{"compound": "CsCrBr3", "space_group": "C2/c, No. 15", "method": "r²SCAN+U+rVV10", "spin polarisation of a current along its best direction [%]": 0.0, "largest altermagnetic splitting [eV]": 0.00, "mean altermagnetic splitting [eV]": 0.000, "lead of the best altermagnetic order over the best other [meV per magnetic atom]": -0.2}
{"compound": "NiCrO3", "space_group": "R3c, No. 161", "method": "r²SCAN+U", "spin polarisation of a current along its best direction [%]": 0.0, "largest altermagnetic splitting [eV]": 0.00, "mean altermagnetic splitting [eV]": 0.000, "lead of the best altermagnetic order over the best other [meV per magnetic atom]": -156.0}
{"compound": "Ce2Os6B", "space_group": "Fm-3m", "method": "r2SCAN", "density [g/cm³]": 16.93, "energy above competing phases [meV/atom]": 229, "cohesive energy [eV/atom]": 7.02, "states at Fermi level [per eV per atom]": 0.66}
{"compound": "FeHfO3", "space_group": "Pnma", "method": "r²SCAN+U", "largest atomic moment [μB]": 3.37, "magnetisation [T]": 0.00, "lead of parallel spins over the best other order [meV per magnetic atom]": -12}
{"compound": "LiCoO2", "space_group": "I-42d, No. 122", "method": "r²SCAN+U", "formation energy [eV per atom]": -1.54, "lab value": "LiCoO2 (R-3m): formation enthalpy = -679.6 kJ/mol (powder, 300 K)"}
{"compound": "LaOS", "space_group": "Cmce, No. 64", "method": "r²SCAN+rVV10", "density [g/cm³]": 5.36, "energy above competing phases [meV/atom]": -1, "cohesive energy [eV/atom]": 6.33}
{"compound": "GeSiC2", "space_group": "I-42d", "method": "HSEsol", "volume [Å³ per atom]": 10.9}
{"compound": "NiBrCl", "space_group": "R3m", "method": "PBE", "calculated least direct gap [eV]": 1.15}
{"compound": "K2FeScO4", "space_group": "I-4, No. 82", "method": "r²SCAN+rVV10", "net magnetic moment [μB per atom]": 0.00}
{"compound": "SbCl4F", "space_group": "I-4, No. 82", "method": "r²SCAN+D4", "volume [Å³ per atom]": 27.1}
{"compound": "RbAgF4", "space_group": "P42/m, No. 84", "method": "PBE0", "net magnetic moment [μB per atom]": 0.00}
{"compound": "ScMgSn", "space_group": "I4/mmm, No. 139", "method": "r2SCAN", "calculated band gap [eV]": 0.00}